First-principles data

We ran rVV10+SOC on orthorhombic Pb2ZnS3 (lead zinc sulfide) (Immm, orthorhombic) (in the Pb2CdS3 lattice) (remark: doubtful: the gap is so narrow that the bands may be crossed or inverted) and found that its calculated Eg is 0.1 eV.

We ran rigid-ion Morse (force field) on θ-Al2O3 ((001) in-plane biaxial strain of -1%) and found that its V/N is 9 Å3/atom. When unstrained Al2O3 (C2/m) is measured, the volume is 9.37 Å³/atom (diffraction).

We ran HSE06 on RbVCl6 (F-43m) and found that its calculated direct gap Eg,dir is 2.082 eV.

When tetragonal AgCo2BO4 (I-42m, tetragonal) is calculated with PET-OMat-S (machine-learned potential) (remark: not the ground state; without LO-TO splitting), the highest-frequency Γ mode without LO–TO splitting is 832 cm^-1.

We ran PBEsol on tetragonal MgAg2SiS4 (I-42m, tetragonal) (external pressure of 4 GPa) and found that its V/N is 20 Å3/atom.

When orthorhombic Al2Te5 (aluminum telluride) (Cmc2_1, orthorhombic) (+2% (001) biaxial strain, out-of-plane dimension fixed) is calculated with HSE06+D3, the calculated Eg is 1.6 eV.

We ran MACE-MPA-0 (machine-learned potential) on monoclinic Zn2HfO4 (zinc hafnium oxide) (C2/m, monoclinic) and found that its lowest zone-centre optic mode frequency (negative when imaginary) is 78.11 cm^-1.

When trigonal B4NP3 (P3m1, trigonal) is calculated with GFN1-xTB (tight binding), the GH is 134.2 GPa, the E_VRH is 327.2 GPa, the C11 is 366.2 GPa, the C12 is 117.3 GPa, the C13 is 72.75 GPa and the C33 is 497.0 GPa.

When cubic Co3InC (cobalt indium carbide) (Pm-3m, cubic) is calculated with PBEsol, the V/N is 11 Å3/atom.

We ran r2SCAN+rVV10 on MgLaRu2Ge2 (P4mm) and found that its formation energy is -0.6 eV per atom.

We ran rVV10 on monoclinic SnBr2 (tin bromide) (C2/m, monoclinic) and found that its V/N is 32 Å3/atom.

We ran PBEsol on monoclinic NaHS (C2, monoclinic) and found that its cell length a is 5.919 Å, its cell parameter along the b axis is 6.013 Å, its unit cell dimension c is 7.335 Å, its D_calc is 1.427 g cm⁻³, its mean nearest-neighbor separation is 1.839 Å and its interaxial angle β in the conventional cell is 91.08 °. When NaHS (R-3m) is measured, the density is 1.79 g/cm³ (298 K).